With DFT-r2SCAN, we obtain for the (100) face of AgLaSb2 [P4/nmm] (8.8 Å thin film) (remark: doubtful) a D(E) averaged from about 0.2 eV below to about 0.2 eV above EF of 0.277 states/eV per atom. Calculations on SSe5TaY [Pm] with r2SCAN+D3(BJ) yield a D(E) averaged from about 0.4 eV below to about 0.4 eV above EF of 0.205 states/eV per atom and an YTaS6–YTaSe6 mixing energy (Pm endmembers as reference) of 13.61 meV atom⁻¹. As measured, BiO3Y (defective fluorite-type cubic, Fm-3m) has a smallest direct gap of 3.6 eV (film, spectroscopic ellipsometry and optical transmission). Calculations on BiO3Y [P3m1] with HSE06@PBE yield a calculated Eg^dir of 3.537 eV. With DFT-PBEsol, we obtain for a neutral Hf vacancy in HfZrO4 [P-4m2] (24-atom cell) a mean radial displacement of the defect's first coordination shell (positive outward) of 0.068 Å and a maximum atomic displacement in the host lattice of 0.237 Å. With DFT-PBE, we obtain for silicon on the carbon site (SiC) (site 1 of 2) in C3Nb2Ti [C2/m] (1 out of 15) a substitutional energy of 2.95 eV. Calculations on Cu2S2Se2W [Cmm2] with PET-MAD-S 1.6+D3(BJ) (machine-learned potential) yield a heat of formation of -0.46 eV/atom. Calculations on N5Ti4Zr [I4/mmm] with DFT (LDA) yield a V/N of 9.7 A^3/atom. With DFT-PBEsol, we obtain for the (10-11) face of In4Te3 (tetraindium tritelluride) [R-3m] (7.4 Å thin film) a surface formation energy of 0.38 J m-2. With PBE0+D3(BJ), we obtain for GeO4Si [P21/c] a calculated electronic band gap of 5.37 eV. With PBE+D4, we obtain for zinc-blende AlP [F-43m] a V/N of 20.2 A^3/atom. With DFT-PBEsol, we obtain for Mg2Sc2AlGaO8 [Pm] (remark: doubtful: it includes the strain energy of another functional's geometry) a MgScGaO4–MgScAlO4 mixing energy (R3m endmembers as reference) of -0.464 meV atom⁻¹. Calculations on the (10-10) face of MoN2V [P63/mmc] (4.8 Å thin film) with DFT-r2SCAN (remark: doubtful: it includes the strain energy of another functional's geometry) yield a surface formation energy of 2.60 J m-2. Calculations on the (101) surface of L10 CoPt [P4/mmm] (13.1 Å film) with WC yield a D(E) averaged from about 0.2 eV below to about 0.2 eV above EF of 1.216 states/eV per atom, a spin polarization near EF of -67.66 % and a largest local spin magnetic moment μ_spin of 1.950 μB. With DFT-PBEsol, we obtain for NbO8TaV2 [Imm2] a heat of formation of -2.66 eV/atom. Calculations on a neutral sulfur monovacancy (VS) (site 1 of 4) in Mo3ReS8 [Pmm2] (24-atom host supercell, chemical potentials taken from the elemental phases) with DFT (LDA) (remark: doubtful: it includes the strain energy of another functional's geometry) yield an E_form of 3.53 eV. With DFT-r2SCAN, we obtain for Be4S3Se [P-43m] a highest Gamma-point phonon wavenumber of the calculated cell of 662.3 cm⁻¹ and a BeSe–BeS mixing energy (F-43m endmembers as reference) of 12.31 meV atom⁻¹.